Within DFT (PBEsol), Na2Ga2O2SSe [Pm, monoclinic] is found to have a calculated widest gap near the Fermi level of 2.293 eV and a calculated gap between filled and empty levels of 2.293 eV.
Experiment gives GaP (P63mc) a band gap of 2.19 eV (nanostructure, film, 10 K, photoluminescence excitation). wurtzite gallium monophosphide [P6_3mc, hexagonal] was studied in DD-PBE0, where its calculated widest gap near the Fermi level equals 1.935 eV and its calculated gap between filled and empty levels equals 1.935 eV.
Experimentally, undoped Ca3SiO (Imma) has a band gap of 0.87 eV (powder, diffuse reflectance). Within r2SCAN meta-GGA, phosphorus substituting for oxygen in Ca3SiO [Imma, orthorhombic] (1 out of 6) is found to have a calculated widest gap near the Fermi level of 0.517 eV and a calculated gap between filled and empty levels of 0.000 eV.
K2H6CoP2O8 [C2/m] was studied in r²SCAN+rVV10, where its calculated widest gap near the Fermi level equals 1.767 eV and its calculated gap between filled and empty levels equals 1.767 eV.
Hf2SnS3Se3 [P3m1, trigonal] was studied in HISS, where its calculated widest gap near the Fermi level equals 1.230 eV and its calculated gap between filled and empty levels equals 1.230 eV.
Ga2Al5As2Sb5 [R3m] was studied in r²SCAN+D4, where its calculated widest gap near the Fermi level equals 0.689 eV and its calculated gap between filled and empty levels equals 0.689 eV.
Tellurium substituting for sulfur in K2Na2SSe [P4mm, tetragonal] (1 out of 4) was studied in HSE06 hybrid DFT, where its calculated widest gap near the Fermi level equals 3.042 eV and its calculated gap between filled and empty levels equals 3.042 eV.
Within HSE06 hybrid DFT, carbon substituting for boron in magnesium boronitride [P4/mmm, tetragonal] (1 out of 8) is found to have a calculated widest gap near the Fermi level of 0.934 eV and a calculated gap between filled and empty levels of 0.000 eV.